In the lab, unstrained SiC (β (cubic, 3C), F-43m) shows a band gap of 2.3 eV. We ran GW (G0W0@LDA) on 3C-SiC (space group F-43m) (+1% biaxial strain in the (001) plane) and found that its calculated E_gap is 2.11 eV.
We ran GGA-PBEsol on trigonal PbSiC2 (space group P3m1) and found that its calculated lowest direct bandgap is 0.236 eV.
We ran LDA (VWN) on tetragonal TeSe (space group P4/mmm) (under uniaxial strain of -0.75% in the [110] direction) and found that its electronic DOS in a window of about ±0.2 eV centered on the Fermi energy is 0.527 states/eV per atom and its avg. Fermi velocity v_F is 14.47 10⁵ m/s.
We ran PBE+D3(BJ) on nevskite (BiSe) (space group P-3m1) (-1.6% biaxial strain in the (0001) plane) and found that its perpendicular strain ε_⊥ along the (0001) normal is 1.985 %.
When monoclinic Hf2TiNbN4 (space group P2/m) is calculated with r²SCAN, the electronic DOS in a window of about ±0.4 eV centered on the Fermi energy is 0.354 states/eV per atom.
We ran GGA-PBE on orthorhombic Ga4NP2As (space group Amm2) (under an applied pressure of 8 GPa) and found that its calculated E_gap is 0.00 eV.
When unstrained NiF2 (P42/mnm) is measured, the volume is 11.12 Å³/atom (diffraction). We ran GGA-PBEsol on rutile NiF2 (space group P42/mnm) (under uniaxial strain of +0.8% in the [110] direction) and found that its V/N is 11.0 Å^3/atom.
When triclinic Si2GeN4 (space group P1) is calculated with GGA-PBEsol, the lattice constant a is 5.736 Å, the b-axis length is 7.898 Å, the cell length c is 7.932 Å, the density ρ is 3.939 g/cc, the average nearest-neighbor distance ⟨d_NN⟩ is 1.747 Å and the minimum distance from N to its nearest neighbors is 1.707 Å.
When trigonal VMoS2Te2 (space group P3m1) is calculated with LDA (remark: doubtful: it includes the strain energy of another functional's geometry), the ΔH_f is -0.66 eV per atom.
We ran PET-OMat-S (machine-learned potential) on trigonal VCo2 (space group P-3m1) and found that its ΔH_f is 0.06 eV per atom.
When YSc2InN4 (space group I-4m2) (-0.8% uniaxial strain along [110]) is calculated with GGA-PBEsol, the lattice constant a is 4.613 Å, the cell length c is 9.261 Å, the density ρ is 5.893 g/cc, the average nearest-neighbor distance ⟨d_NN⟩ is 2.241 Å, the minimum distance from Y to its nearest neighbors is 2.309 Å and the longest Y bond length in the first coordination shell is 2.394 Å.
We ran LAK on hexagonal NbTi2C2Si (space group P-6m2) (remark: doubtful: it includes the strain energy of another functional's geometry) and found that its ΔH_f is -0.75 eV per atom.
We ran GGA-PBEsol on tetragonal ordered AlAs0.5Sb0.5 (space group P-4m2) (under uniaxial strain of +1% in the [110] direction) and found that its wavenumber of the lowest-lying optical phonon at the Brillouin zone centre (negative if imaginary) is 74.30 cm⁻¹.
When orthorhombic ordered Ge0.375Si0.625 (space group Amm2) (under uniaxial strain of -2.4% in the [010] direction) is calculated with LDA, the lattice constant a is 3.885 Å, the b-axis length is 7.566 Å, the cell length c is 11.04 Å, the density ρ is 3.667 g/cc, the average nearest-neighbor distance ⟨d_NN⟩ is 2.346 Å and the minimum distance from Si to its nearest neighbors is 2.330 Å.
When orthorhombic Ca2OsO4 (space group Cmce) is calculated with LDA (remark: doubtful), the V/N is 12.0 Å^3/atom.
Measurements on ZnS (F-43m) find a highest zone-centre phonon of 277 cm⁻¹ (Raman scattering at room temperature). We ran GGA-PBE on ZnS (space group P3m1) (remark: without LO-TO splitting) and found that its highest Γ-point phonon frequency is 326 cm⁻¹.
When V2AlC MAX phase (under uniaxial strain of -1.2% in the [11-20] direction) is calculated with GGA-PBEsol, the electronic DOS in a window of about ±0.2 eV centered on the Fermi energy is 0.550 states/eV per atom, the E_strain is 1.781 meV per atom and the uniaxial tensile stress (negative in compression) is -3.847 GPa.
We ran revPBE on orthorhombic CrMnO4 (space group Cmmm) (remark: doubtful: it includes the strain energy of another functional's geometry) and found that its ΔH_f is -1.58 eV per atom.
We ran LDA on orthorhombic ordered Na0.75Rb0.25F (space group Cmmm) and found that its electron effective mass m* is 0.87 m_e.
When trigonal ZrV5CN5 (space group P3m1) ((0001) in-plane biaxial strain of +2%) is calculated with GGA-PBEsol, the electronic DOS in a window of about ±0.4 eV centered on the Fermi energy is 0.501 states/eV per atom, the E_strain is 14.07 meV per atom and the ⟨σ_∥⟩ (tension positive) is 12.13 GPa.
When cubic PtGe (space group F-43m) (under an applied pressure of 4 GPa) is calculated with MACE-MPA-0 (machine-learned potential), the elastic tensor component C11 is 124.8 GPa, the elastic tensor component C12 is 120.0 GPa and the elastic tensor component C44 is -4.26 GPa.
Experimentally, Cu2MnSnS4 (I-42m) has a saturation moment per atom of 0.5875 μB (in a saturating field, 1.4 K, vibrating-sample magnetometry). When stannite Cu2MnSnS4 is calculated with r²SCAN, the total magnetic moment per atom is 0.62 Bohr magnetons per atom.
When cubic SrCaTiZrO6 (space group F-43m) is calculated with r²SCAN, the V/N is 12.9 Å^3/atom.
When a 2D form of VPbPCl (using the TaPbPCl cell parameters) is calculated with GGA-PBE (remark: doubtful), the work function is 3.91 eV.
When Zr3Si3P8 (space group P-6) (at 5 GPa) is calculated with r²SCAN, the electronic DOS in a window of about ±0.4 eV centered on the Fermi energy is 0.263 states/eV per atom.
We ran r2SCAN+D3(BJ) on CuSnO2 (space group P4mm) and found that its electronic DOS in a window of about ±0.2 eV centered on the Fermi energy is 0.371 states/eV per atom and its avg. Fermi velocity v_F is 3.841 10⁵ m/s.
When hexagonal B2NP (space group P-6m2) is calculated with GGA-PBE, the calculated lowest direct bandgap is 0.429 eV.
When cubic NiPt2 (space group Fm-3m) is calculated with TPSS, the total magnetic moment per atom is 0.61 Bohr magnetons per atom.
We ran GGA-PBEsol on monoclinic InGa3Al2P6 (space group Cm) and found that its V/N is 21.3 Å^3/atom.
Experimentally, LiGa (Fd-3m) has a volume of 14.54 Å³/atom (diffraction). We ran PET-OMat-S (machine-learned potential) on cubic LiGa (space group Fd-3m) and found that its V/N is 15.1 Å^3/atom.
When Ru4GeSi (space group P-6m2) is calculated with PET-OMat-S (machine-learned potential), the wavenumber of the lowest-lying optical phonon at the Brillouin zone centre (negative if imaginary) is -128.6 cm⁻¹.
When W2MoGe3Si3 (space group Cm) (+0.75% uniaxial strain along [001]) is calculated with SevenNet-0 (machine-learned potential), the E_strain is 0.387 meV per atom and the uniaxial tensile stress (negative in compression) is 1.117 GPa.